DFT results

formula	symmetry	case	theory	remark	result	observed
trigonal MnNiSeTe(11-20) slab	P3m1	5.8-Å-thick slab	PBEsol	-	magnetic moment per atom 0.64 μB/atom	-
rhombohedral ordered Cd0.75Hg0.25Te	R3m	Se_Te center (site 1 of 4), 1/16 substitution	PBE+D3(BJ)	-	calculated E_LUMO − E_HOMO 0.017 eV	-
tetragonal BaFe2PAs(100) slab	I4mm	3.8-Å-thick slab	WC	doubtful	valence band maximum below the vacuum level 4.18 eV	-
monoclinic CuAlSi2O6	C2/c	Hg_Al center, 1/4 substitution	SevenNet-0 (machine-learned potential)	-	substitution energy E_sub 7.11 eV	-
monoclinic SiGeN2O	P21	-	SevenNet-0 (machine-learned potential)	-	Debye temperature from elastic wave velocities 602.3 K	-
trigonal Pt3S2Se4	P-3m1	neutral v_Se center (site 2 of 2), relative to the pure elements, supercell of 36 atoms	r2SCAN+D3(BJ)-ATM	doubtful: it includes the strain energy of another functional's geometry	defect formation enthalpy ΔH_f 1.97 eV	-
NbP2	C2/m	(100) surface, 3.9 Å film	PBEsol	-	surface energy per unit area 2.31 J/m^2	-
tetragonal Mo2Ag2Cu	I4mm	neutral v_Cu center, 25-site supercell	PBE	-	average outward displacement of the defect's nearest neighbors -0.022 Å; maximum host-atom displacement 0.074 Å	-
monoclinic Zr2Ta5C7	C2/m	-	PBE	-	average DOS within approximately ±0.4 eV of the Fermi level 0.287 states/eV per atom	-
monoclinic BiTaSe4	Cm	two-dimensional structure, 1-layer	PBE	doubtful: it includes the strain energy of another functional's geometry	formation energy from the elements -0.42 eV atom⁻¹	-
C15 CaPd2	Fd-3m	Ni_Pd center, 1/16 substitution	PBEsol	doubtful: it includes the strain energy of another functional's geometry	substitution energy E_sub 0.85 eV	-
Ti2GaC MAX phase	P63/mmc	neutral v_C center, relative to the pure elements, supercell of 32 atoms	vdW-DF-cx	doubtful: it includes the strain energy of another functional's geometry	defect formation enthalpy ΔH_f 3.30 eV	-
SrIn2S4	Cccm	-	PBE+D3(BJ)	doubtful: it includes the strain energy of another functional's geometry	formation energy from the elements -1.17 eV atom⁻¹	-
tetragonal RuCuAl4	I422	-	PBE	-	cell parameter a 5.991 Å; c-axis lattice parameter 5.167 Å; volumetric mass density 4.881 g/cm3; average distance from each atom to its closest neighbor 2.565 Å; shortest nearest-neighbor distance 2.565 Å	-
hexagonal Ni2SbTe2	P63/mmc	two-dimensional structure, thickness of 3 layers	LDA	-	WF 4.93 eV	-
rhombohedral perovskite CsGeI3	-	neutral v_I center, relative to the pure elements, supercell of 45 atoms	PET-OMat-S (machine-learned potential)	-	defect formation enthalpy ΔH_f 1.49 eV	-
Si	-	(001) film, about 10 Å thick, with Pb for the outermost Si	optB88-vdW	-	WF 3.97 eV	-
cubic TiCo(110) slab	Pm-3m	6.2-Å-thick slab	EAM (force field)	-	surface energy per unit area 1.70 J/m^2	-
tetragonal ordered Sc0.8In0.2N(001) slab	I4/m	6.8-Å-thick slab	rev-vdW-DF2	-	calculated minimum vertical band gap 1.213 eV	-
hexagonal MoTaS4	P-6m2	-	rev-vdW-DF2	-	cell parameter a 3.246 Å; c-axis lattice parameter 12.26 Å	-
trigonal Ga3P2As(11-20) slab	P3m1	3.9-Å-thick slab	HSE06@PBE	-	valence band maximum below the vacuum level 5.86 eV	-
ScP	-	(001) film, about 11 Å thick	LDA	-	average DOS within approximately ±0.2 eV of the Fermi level 0.144 states/eV per atom	-
GaAl2As2P	P3m1	(11-20) surface, 5.9 Å film	PBEsol+D3(BJ)	-	valence band maximum below the vacuum level 5.42 eV	-
SnCd2Te3	I4/mmm	-	PBE	-	calculated bandgap energy 0.00 eV	-
HfSiO4	Cmmm	(010) surface, 13.1 Å film	HSE06@PBE	-	electron affinity 5.01 eV	-
cubic ordered Al0.75In0.25As	P-43m	-	PBEsol	-	cell parameter a 5.772 Å; volumetric mass density 4.279 g/cm3; average distance from each atom to its closest neighbor 2.484 Å; average distance between Al and its 4 nearest neighbours 2.467 Å	-
orthorhombic ThOs2B2	Fddd	La_Th center, 1/6 substitution	r2SCAN	-	average DOS within approximately ±0.4 eV of the Fermi level 0.295 states/eV per atom	-
rhombohedral ordered AlP0.5As0.5	R3m	-	MACE-MPA-0 (machine-learned potential)	-	mean atomic volume 21.9 Å³ per atom	-
cubic Ni2Zn3Si	Fd-3m	neutral v_Zn center, relative to the pure elements, supercell of 24 atoms	PBE	-	defect formation enthalpy ΔH_f 1.21 eV	-
MgZnO2	P3m1	(11-20) surface, 9.8 Å film	HSE06@PBE	-	calculated bandgap energy 3.86 eV	MgZnO2 (alloy, P63mc): band gap = 4.5 eV (film)
orthorhombic ordered Sn0.5Ge0.5Se	Pmn21	Bi_Sn center, dopant: Bi, 25%	r2SCAN+rVV10	-	calculated maximum bandgap in the neighbourhood of the Fermi energy 0.302 eV; calculated E_LUMO − E_HOMO 0.000 eV	-
triclinic GeSiS2Se2	P1	Br_Se center, 1/12 substitution	HSE06@PBE	doubtful	calculated maximum bandgap in the neighbourhood of the Fermi energy 0.898 eV	-